DFT results

At the HSE level, Mg3(BO3)(CO3)(OH) [P21] shows an atomic volume of 9.2 Å³/atom.
According to r²SCAN+U, CrBF₆ [P2₁/m, No. 11] has an atomic volume of 13.5 Å³/atom.
At the r²SCAN level, CdGeMoO₆ [P3, No. 143] shows an atomic volume of 11.8 Å³/atom.
According to r²SCAN+rVV10, PbCa₂Te₃ [Immm, No. 71] has an atomic volume of 32.9 Å³/atom.
According to r²SCAN, RuAu₂O₃ [Pm, No. 6] has an atomic volume of 14.4 Å³/atom.
At the r²SCAN level, Fe₅LaP₃ [Pnma, No. 62] shows an atomic volume of 14.2 Å³/atom.
According to r²SCAN+rVV10, GaP3N6 [P-1] has an atomic volume of 10.7 Å³/atom.
According to r²SCAN, ramsdellite-type titanium(IV) oxide has an atomic volume of 11.3 Å³/atom. Experimentally, it has a volume of 11.43 Å³/atom (diffraction).
At the r²SCAN level, thorium(IV) carbide [P3̄m1, No. 164] shows an atomic volume of 19.1 Å³/atom. When ThC (Fm-3m) is measured, the volume is 24.46 Å³/atom (diffraction).
At the r²SCAN+rVV10 level, B₂SeS₂ [I4̄2d, No. 122] shows an atomic volume of 20.1 Å³/atom.
According to r²SCAN, Mo₄VTiZr₂N₃ [P4/mmm, No. 123] has an atomic volume of 13.1 Å³/atom.
According to r²SCAN+rVV10, ZnCu₂As₂ [P4̄2₁m, No. 113] has an atomic volume of 17.1 Å³/atom.
At the r²SCAN level, Ga₄O₅ [P2₁, No. 4] shows an atomic volume of 14.1 Å³/atom.
At the r²SCAN+rVV10 level, Sn₃O₅Te [P1̄, No. 2] shows an atomic volume of 16.1 Å³/atom.
At the r²SCAN level, MoAl₂O₆ [P2₁/c, No. 14] shows an atomic volume of 10.2 Å³/atom.
At the r²SCAN+rVV10 level, Ru₃As₂ [P2₁/c, No. 14] shows an atomic volume of 14.7 Å³/atom.
At the r²SCAN level, MoZn₂O₅ [P2₁/c, No. 14] shows an atomic volume of 14.1 Å³/atom.
At the r²SCAN level, In₃CaGe₄ [P3̄m1, No. 164] shows an atomic volume of 26.0 Å³/atom.
According to r²SCAN, CrVB₂ [Amm2, No. 38] has an atomic volume of 8.6 Å³/atom.
At the r²SCAN+U level, MnO(OH)·H₂O [P1, No. 1] shows an atomic volume of 7.8 Å³/atom.
According to r²SCAN, Li2BaFeAlAs3 [Pmmn] has an atomic volume of 20.5 Å³/atom.
According to r²SCAN+rVV10, Bi2RuO5 [C2/c] has an atomic volume of 12.7 Å³/atom.
At the HSE level, nickel(II) pyrovanadate [C2/c, No. 15] shows an atomic volume of 13.3 Å³/atom. Measurements on Ni2V2O7 (P21/c) find a volume of 11.33 Å³/atom (diffraction).
According to r²SCAN, Fe₆Mn₂Ta [R3̄, No. 148] has an atomic volume of 12.9 Å³/atom.
At the r²SCAN level, TiBaP₂ [P4/nmm, No. 129] shows an atomic volume of 25.6 Å³/atom.
At the r²SCAN level, Mn3Ni24Ge4Sb [Pm-3m] shows an atomic volume of 11.3 Å³/atom.
At the r²SCAN level, Ta3N4 [Cmmm] shows an atomic volume of 11.5 Å³/atom.
According to r²SCAN, Ti₃N₂ [C2/m, No. 12] (NM calculation) has an atomic volume of 11.2 Å³/atom.
According to r²SCAN+rVV10, BiZn₂Au [P4/mmm, No. 123] has an atomic volume of 19.8 Å³/atom.
According to r²SCAN, GaAuPd₂O₅ [Pm, No. 6] has an atomic volume of 12.4 Å³/atom.
At the r²SCAN level, TiFe₂Si [Cmcm, No. 63] shows an atomic volume of 11.3 Å³/atom.
According to r²SCAN+rVV10, SnO2(N2O4) [P21] has an atomic volume of 12.7 Å³/atom.